CdI2-type platinum diselenide, lattice parameters set to PtS₂ values
functional: rSCAN
calculated band-gap energy: 0.0 eV
measured: PtSe2 (1T, P-3m1): band gap = 0.62 eV (film, bilayer, scanning tunneling spectroscopy)

Cd₃HgS₃Se in #156
functional: HSE06@PBE
calculated band-gap energy: 1.3 eV

Mg2CdZnS4 in Pm, +2.25% biaxial strain in the (010) plane, other dimensions held
functional: HSE06@PBE
calculated band-gap energy: 2.9 eV

TiSi₂O₆ in #21, +0.75% (001) biaxial strain
functional: DFT (PBEsol)
calculated band-gap energy: 4.2 eV

LiInO₂ (lithium indium oxide) in #194
functional: DFT (PBEsol)
calculated band-gap energy: 1.9 eV
measured: LiInO2 (tetragonal, I41/amd): band gap = 4.0 eV (powder, UV-vis diffuse reflectance)

PbZrO3 in Amm2, +1% uniaxial strain along [010]
functional: r2SCAN meta-GGA
calculated band-gap energy: 3.1 eV

Al₃PSb₂ in #139
functional: DFT-LDA
calculated band-gap energy: 0.0 eV

Cd5S4Se in C2/m
functional: DFT (PBE)
calculated band-gap energy: 0.0 eV